DFT results

rhombohedral Cd2S5Zn3 (R3m, rhombohedral)
functional: GGA-PBE
harmonic average of the effective mass of holes over crystal directions: 0.399 m_e

CdSiO3 (C2/m), -4.5% biaxial strain in the (100) plane, other dimensions held
functional: GGA-PBE
remark: doubtful
harmonic average of the effective mass of holes over crystal directions: 1.824 m_e
strain-induced change in total energy: 61.59 meV atom⁻¹

Ruddlesden-Popper Ba2SnO4 (I4/mmm), -3% biaxial strain in the (110) plane
functional: BLYP
calculated lowest direct bandgap: 2.419 eV

rhombohedral Al3N8V3 (R-3m, rhombohedral)
functional: PET-MAD-S 1.6+D3(BJ) (machine-learned potential)
mean atomic volume: 9.5 Å^3/atom

tetragonal PbS5Sn4 (I4/mmm, tetragonal)
functional: LDA
calculated band-gap energy: 0.00 eV

Zr4V4W3Re (C2/m), +2% uniaxial strain along [100]
functional: AM05
calculated band-gap energy: 0.00 eV

CsCl-type CsI (Pm-3m)
functional: GGA-PBE
static dielectric constant κ: 9.3
observed: static permittivity = 6.6 (300 K)

corundum-type indium oxide (R-3c, rhombohedral)
functional: GGA-PBEsol
mean atomic volume: 12.8 Å^3/atom
observed: volume = 12.61 Å³/atom (diffraction)

monoclinic MgO6Zn5 (Cm, monoclinic), +1.2% [100] uniaxial strain
functional: GGA-PBE
maximum distance from Mg to its first-shell neighbors: 1.999 angstrom
mean lateral strain ε_lat: -0.413 %

rhombohedral AgCo3Nb2 (R-3m, rhombohedral)
functional: PET-OMat-S (machine-learned potential)
formation energy from the elements: 0.15 eV per atom

ZrHfSiO6 (P2)
functional: GGA-PBEsol
mean atomic volume: 20.7 Å^3/atom

tetragonal strontium hafnate, +2.25% [100] uniaxial strain
functional: HSE06@PBE
calculated lowest direct bandgap: 5.733 eV
observed: SrHfO3 (Pnma): band gap = 6.1 eV (film, spectroscopic ellipsometry)

monoclinic MgO6Sc2Zr (P2_1/c, monoclinic)
functional: GGA-PBEsol
remark: doubtful
electron effective mass m*: 1.87 m_e

monoclinic Ge3Si3Sn2 (Cm, monoclinic), +1% [100] uniaxial strain
functional: GGA-PBEsol
strain-induced change in total energy: 0.899 meV atom⁻¹
axial stress under uniaxial loading (tensile positive): 1.258 GPa

CoPtPd2Si4 (Pm)
functional: GGA-PBE
D(E) averaged from about 0.2 eV below to about 0.2 eV above EF: 0.269 states/eV per atom

InGaP2 (P3m1)
functional: HSE06@PBE
calculated lowest direct bandgap: 1.281 eV
observed: InGaP2 (alloy, F-43m): band gap = 1.9 eV (295 K)

Br2CoCrS2, 2D sheet, biaxially strained in plane by +0.8%
functional: PET-OMat-S (machine-learned potential)
strain-induced change in total energy: 1.054 meV atom⁻¹
mean normal membrane stress (tension positive): 0.776 N/m

monoclinic N8Si5Zr (Pm, monoclinic), -0.8% equibiaxial strain in (100)
functional: CHGNet 0.3.0 (machine-learned potential)
mean atomic volume: 11.7 Å^3/atom

orthorhombic ClCsFH (Ima2, orthorhombic), -1.5% equibiaxial strain in (010)
functional: GW (G0W0 from PBEsol)
calculated band-gap energy: 8.22 eV

tetragonal AgIO4 (I-42m, tetragonal), +1% equibiaxial strain in (001)
functional: PBE+D3(BJ)
remark: without LO-TO splitting
highest phonon wavenumber at q = 0 (without LO–TO splitting): 764 cm^-1

rhombohedral ReSSe (R3m, rhombohedral)
functional: PBE+D3(BJ)
D(E) averaged from about 0.2 eV below to about 0.2 eV above EF: 0.680 states/eV per atom
avg. Fermi velocity vF: 3.578 10⁵ m/s

orthorhombic MgO4Sn2Zn (Imm2, orthorhombic), under an applied pressure of 3 GPa
functional: rev-vdW-DF2
mean atomic volume: 15.6 Å^3/atom

GeTe (germanium telluride), 2D sheet
functional: HSE
CBM depth below vacuum: 3.29 eV

trigonal Mn2Te3Zn (P-3m1, trigonal)
functional: LDA
mean atomic volume: 20.9 Å^3/atom